At the r2SCAN meta-GGA level, Mg2Fe2Ge2N [C2/m] (+0.5% biaxial strain in the (010) plane) shows a volume of 14.2 Å3/atom.

According to SevenNet-l3i5 (machine-learned potential), Sr3MgZr4O12 [P-42m] has a volume of 13.9 Å3/atom.

According to GGA-PBEsol, B<sub>2</sub>Al<sub>4</sub>As<sub>5</sub>P [P3m1] has a volume of 19.4 Å3/atom.

According to N12, SrCa2MoN4 [Pmn21] (at 4 GPa) has a volume of 14.4 Å3/atom.

According to Stillinger-Weber (force field), Cd<sub>6</sub>Zn<sub>4</sub>Se<sub>2</sub>TeS<sub>7</sub> [Pm] has a volume of 24.0 Å3/atom.

According to MACE-MPA-0 (machine-learned potential), Mg<sub>2</sub>Zn<sub>5</sub>O<sub>7</sub> (magnesium zinc oxide) [Imm2] (Imm2-ordered, unlike-pair fraction 43%) has a volume of 12.3 Å3/atom.

At the r2SCAN meta-GGA level, LiLuCl<sub>4</sub> (lithium lutetium chloride) [I4<sub>1</sub>/a] shows a volume of 21.8 Å3/atom.

At the MACE-MPA-0 (machine-learned potential) level, SrRuS<sub>3</sub> (strontium ruthenium sulfide) [Pnma] shows a volume of 20.2 Å3/atom.

At the MEAM (force field) level, intermetallic MnFe<sub>3</sub> [Fm-3m] shows a volume of 11.8 Å3/atom.

At the r2SCAN meta-GGA level, Mo3Re5 [P4/mmm] shows a volume of 15.1 Å3/atom.

At the r2SCAN meta-GGA level, LaScO<sub>2</sub>Se [Cmcm] (+1.2% strain applied along the [100] axis) shows a volume of 18.2 Å3/atom.

According to GGA-PBEsol, MgBi<sub>2</sub>O<sub>6</sub> (magnesium bismuth oxide) [P4<sub>2</sub>/mnm] (+1% (001) biaxial strain) has a volume of 13.0 Å3/atom.

According to r2SCAN meta-GGA, In<sub>3</sub>Al<sub>2</sub>P<sub>5</sub> (indium aluminum phosphide) [R3m] has a volume of 23.5 Å3/atom.

At the Stillinger-Weber (force field) level, Cd<sub>7</sub>ZnSeTe<sub>7</sub> [R3m] (+2% (0001) biaxial strain) shows a volume of 33.2 Å3/atom.

According to HSE06 hybrid DFT, LiAgSc<sub>2</sub>Se<sub>4</sub> (lithium silver scandium selenide) [I-4] has a volume of 27.2 Å3/atom.

At the r2SCAN+SOC level, WGaF6 [F-43m] shows a volume of 18.2 Å3/atom.

At the GGA-PBEsol level, MgAsP [Pna2<sub>1</sub>] shows a volume of 25.0 Å3/atom.

According to HSEsol, Pd<sub>4</sub>Ge (palladium germanide) [P4/nbm] has a volume of 15.2 Å3/atom.

According to r2SCAN meta-GGA, CaY<sub>2</sub>O<sub>4</sub> (calcium yttrium oxide) [Fd-3m] has a volume of 15.9 Å3/atom.

According to MACE-MPA-0 (machine-learned potential), Pd2CoIn [P4/mmm] has a volume of 15.7 Å3/atom.

At the DFT-LDA level, rock-salt ZnS [Fm-3m] shows a volume of 15.2 Å3/atom. Measurements on ZnS (10-layer polytype, P63mc) find a volume of 19.76 Å³/atom (diffraction).

According to HSE06 hybrid DFT, BaLuTe<sub>2</sub>Br [P4/mmm] has a volume of 37.0 Å3/atom.

At the r2SCAN meta-GGA level, intermetallic MgPd<sub>2</sub>Zn [P4/mmm] (P4/mmm-ordered, unlike-pair fraction 67%) shows a volume of 14.6 Å3/atom.

At the GGA-PBEsol level, Sc6Zn6SnSi2 [C2/m] shows a volume of 17.3 Å3/atom.